Simulation summary

Compound & Space group & Case & expt. & Functional & Remark & Result \\
\hline
ordered Ge$_{0.3}$Si$_{0.7}$ & P1 & neutral germanium-site vacancy (site 2 of 3), Ge-rich environment, 30 atoms per supercell & - & PET-OMat-S (machine-learned potential) & - & E$_f$ 3.04 eV \\
ordered Ga$_{0.4}$Al$_{0.6}$Sb & C2 & (100)-oriented surface, 19.4 Å thick layer & - & HSE06@PBE & - & ionisation energy 4.83 eV \\
Cu2Cd3Sn3O8 & C2 & neutral Sn vacancy (site 1 of 2), 32-atom cell, from the pure elements & - & DFT-PBEsol & - & E$_f$ 1.18 eV \\
zinc-blende CdTe & F-43m & (110) surface, 13.9 Å film & CdTe (F-43m): electron affinity 4.28 eV (p-type) & DFT-PBE & - & CBM depth below vacuum 3.86 eV \\
SnSi$_2$Ge$_3$ & P3m1 & neutral tin-site vacancy, 24 atoms per supercell, pure elements as reference & - & DFT-PBE & - & E$_f$ 1.68 eV \\
ordered Cd$_{0.5}$Zn$_{0.5}$S$_{0.5}$Se$_{0.5}$ & P3m1 & - & - & DFT-PBE & - & a 4.094 Å; cell length c 20.41 Å \\
VSe2 & P-3m1 & - & - & rev-vdW-DF2 & - & volume per atom 19.5 Å3/atom \\
chalcopyrite CuGaSe2 & I-42d & - & formation enthalpy -316.6 kJ/mol & r²SCAN+D3(BJ) & doubtful: it includes the strain energy of another functional's geometry & ΔE$_f$ -0.56 eV/atom \\
MgZnO2 & C2/m & (010) surface, 7.5 Å film & MgZnO2 (alloy, P63mc): band gap 4.5 eV (film) & HSEsol & - & calculated E$_g$ (direct) 2.422 eV \\
WGeSi & I4mm & (110)-oriented surface, 4.6 Å thick layer & - & PET-MAD-S 1.6 (machine-learned potential) & - & specific surface energy 1.91 J/m^2 \\
tantalum phosphide & P-6m2 & - & - & SCAN & - & electronic DOS in a window of about ±0.2 eV centered on the Fermi energy 0.139 states/eV per atom \\
ordered W$_{0.25}$Mo$_{0.75}$S$_2$ & Imm2 & neutral molybdenum-site vacancy (site 2 of 2), 24 atoms per supercell, pure elements as reference & - & PET-OMat-S+D3(BJ) (machine-learned potential) & - & E$_f$ 6.58 eV \\
ordered Sn$_{0.75}$Ge$_{0.25}$Se$_2$ & P2/m & 2D sheet, layer count 2 & - & PBE+D3(BJ) & - & ionisation energy 5.78 eV \\
tiemannite (mercury selenide) & - & (110)-oriented surface, 13.1 Å thick layer & - & DFT-PBEsol & - & CBM depth below vacuum 5.02 eV \\
bcc iron & Im-3m & neutral hydrogen interstitial defect, 32-atom simulation cell & - & r²SCAN+rVV10 & - & electronic DOS in a window of about ±0.4 eV centered on the Fermi energy 0.660 states/eV per atom; spin polarization P close to the Fermi level -36.38 %; total magnetic moment per cell 80.91 μ_B; largest atomic spin magnetic moment 2.608 μ_B \\
ordered Sn$_{0.25}$Ge$_{0.75}$ & P3m1 & - & - & DFT-PBEsol & - & electronic DOS in a window of about ±0.4 eV centered on the Fermi energy 0.110 states/eV per atom \\